Calculated properties

Compound  Space group  Case  experiment  Theory  Remark  Result
Zr5CN4  P-6m2  at the lattice parameters of Nb5CN4  -  rev-vdW-DF2  -  mean density of states in a window of roughly ±0.2 eV centred on EF 0.573 states/eV per atom
ordered ReSSe0.5Te0.5  P3m1  -  -  rVV10  -  wavenumber of the lowest-lying optical phonon at the Brillouin zone centre (negative if imaginary) 19.18 cm⁻¹
RbK2ReO4  I-4  -1.6% biaxial strain in the (001) plane  -  LC-ωPBE  -  wavenumber of the lowest-lying optical phonon at the Brillouin zone centre (negative if imaginary) 69.43 cm⁻¹
ordered Nb0.5Ta0.5Mo2  Cmmm  strained +3% in shear between [100] and [001]  -  r²SCAN+rVV10  -  mean density of states in a window of roughly ±0.2 eV centred on EF 0.410 states/eV per atom; strain energy per atom 7.247 meV per atom; shear stress 4.658 GPa
CaCdO2  P3121  -  Cd0.5Ca0.5O (alloy, Fm-3m): optical gap = 2.83 eV  r²SCAN+rVV10  -  calculated Eg^dir 2.025 eV
NaPS2  C2/c  -  -  N12  -  orientationally averaged effective hole mass (harmonic average) 1.384 m₀
CuS  P63mc  -  CuS (P63/mmc): volume = 16.82 Å³/atom (55 K, diffraction)  PET-OMat-S (machine-learned potential)  -  V/N 17.6 Å³/atom
ordered Si0.5Ge0.5  P3m1  +4.5% biaxial strain parallel to (0001)  -  DFT-r2SCAN  -  strain energy per atom 51.50 meV per atom; average in-plane stress (tensile positive) 7.849 GPa
CoAuCu  P3m1  +1% biaxial strain parallel to (11-20)  -  DFT-PBEsol  -  wavenumber of the lowest-lying optical phonon at the Brillouin zone centre (negative if imaginary) 74.84 cm⁻¹
ordered In0.6Al0.4As0.2Sb0.8  R3m  -  -  TPSS  doubtful: it includes the strain energy of another functional's geometry  E_form -0.11 eV per atom
ordered Hg0.2Zn0.8Se0.4Te0.6  R3m  -  -  SevenNet-0 (machine-learned potential)  without LO-TO splitting  highest optical phonon frequency at Γ 198 cm⁻¹
KZn2AlS4  I-42m  -  -  DFT-r2SCAN  -  V/N 22.1 Å³/atom
Sr5MgS6  C2/m  +2.4% [010] uniaxial strain, lateral dimensions fixed  -  DFT-HSE06  -  calculated Eg^dir 3.925 eV; strain energy per atom 4.259 meV per atom; uniaxial stress (tension positive) 2.150 GPa
Cs2LiAgThO4  Cm  -  -  DFT-PBEsol  -  E_form -2.02 eV per atom
Mn2RuC6As6  P-31m  -  -  DFT-PBEsol  -  wavenumber of the lowest-lying optical phonon at the Brillouin zone centre (negative if imaginary) 14.11 cm⁻¹
Sr2HfSe4  I4/mmm  -  -  DFT-r2SCAN  -  V/N 29.4 Å³/atom
Mn2FeSi  F-43m  -  -  PET-OMat-S (machine-learned potential)  not the ground state  Hill shear modulus 135.3 GPa; polycrystalline Young's modulus (Hill) 337.7 GPa; single-crystal elastic constant C11 367.4 GPa; single-crystal elastic constant C12 151.5 GPa; single-crystal elastic constant C44 157.3 GPa; Voigt-Reuss-Hill Poisson ratio ν_VRH 0.248
BaAu2Ga2  I4/mmm  uniaxially strained by +1.5% along [001]  -  DFT (LDA)  -  mean density of states in a window of roughly ±0.2 eV centred on EF 0.566 states/eV per atom; strain energy per atom 0.654 meV per atom; uniaxial stress (tension positive) 0.611 GPa
NbW  Fd-3m  uniaxially strained by -1% along [001]  -  WC  -  mean density of states in a window of roughly ±0.2 eV centred on EF 0.635 states/eV per atom; mean Fermi speed 7.463 10⁵ m/s
AgCuIn2Te4  I-42m  -  -  DFT-HSE06  doubtful: it includes the strain energy of another functional's geometry  E_form -0.42 eV per atom
Ga2SiSe  I-42d  +0.5% biaxial strain parallel to (100)  -  DFT-PBEsol  -  strain energy per atom 0.325 meV per atom; average in-plane stress (tensile positive) 0.450 GPa
germanium monosulfide  P3m1  -  -  rev-vdW-DF2  -  wavenumber of the lowest-lying optical phonon at the Brillouin zone centre (negative if imaginary) 228.0 cm⁻¹
Ti3Cu2  I4/mmm  at a pressure of 8 GPa  -  PET-OMAD-S (machine-learned potential)  -  wavenumber of the lowest-lying optical phonon at the Brillouin zone centre (negative if imaginary) 160.0 cm⁻¹
BNbO4  F-43m  -  -  DFT-PBEsol  -  E_form -2.53 eV per atom
Ge2SiC  Pmm2  +3% (001) biaxial strain, out-of-plane dimension fixed  -  optPBE-vdW  doubtful: the k-mesh, or the interpolation on it, may be too coarse  strain energy per atom 19.19 meV per atom; average in-plane stress (tensile positive) 5.889 GPa
Al3BP3Sb  Pmm2  -  -  PET-OMat-S (machine-learned potential)  -  elastic-constant Debye temperature TD 444.8 K
Ti3Zn  Pm-3n  -  -  DFT-PBEsol  without LO-TO splitting  highest optical phonon frequency at Γ 324 cm⁻¹
K2PdS2  Cmc21  -  -  BLYP  doubtful: it includes the strain energy of another functional's geometry  E_form -0.95 eV per atom
ordered Cs2HgP0.5As0.5  P-6m2  -  -  DFT-r2SCAN  -  E_form -0.25 eV per atom
Mn6SSe2Te3  Pm  -  -  MACE-MPA-0 (machine-learned potential)  not the ground state  E_form -0.29 eV per atom
CdAlGaSe3Te  P1  +3% biaxial strain in the (100) plane  -  PET-MAD-S 1.6+D3(BJ) (machine-learned potential)  -  strain energy per atom 10.22 meV per atom; average in-plane stress (tensile positive) 1.943 GPa
Sn6TeSe3  Amm2  -  -  r²SCAN+rVV10  -  density 6.270 g cm⁻³; average nearest-neighbor distance ⟨dNN⟩ 2.868 Å; unit cell dimension a 5.757 Å; b-axis lattice constant 5.748 Å; c-axis length 17.24 Å; mean distance between the Sn site and its first-shell neighbors 3.504 Å